hybrid DFT (HSE06) run on TiZrHf2Ba4O12 in I4mm, uniaxial [100] strain of -1.5% finished: calculated electronic band gap = 4.17 eV
EAM (force field) run on β-nickel monoaluminide, uniaxial [110] strain of -2% finished: mean atomic volume = 11.3 Å³/atom [experimental value: unstrained NiAl (Pm-3m): volume = 11.96 Å³/atom (diffraction)]
PET-MAD-S 1.6 (machine-learned potential) run on MgGa2SiO6 in P-6m2 finished: mean atomic volume = 10.1 Å³/atom
DFT-PBEsol run on Cr2Ca2O5 in Pbam, under biaxial strain of +1% in the (001) plane (remark: not the ground state) finished: mean atomic volume = 11.5 Å³/atom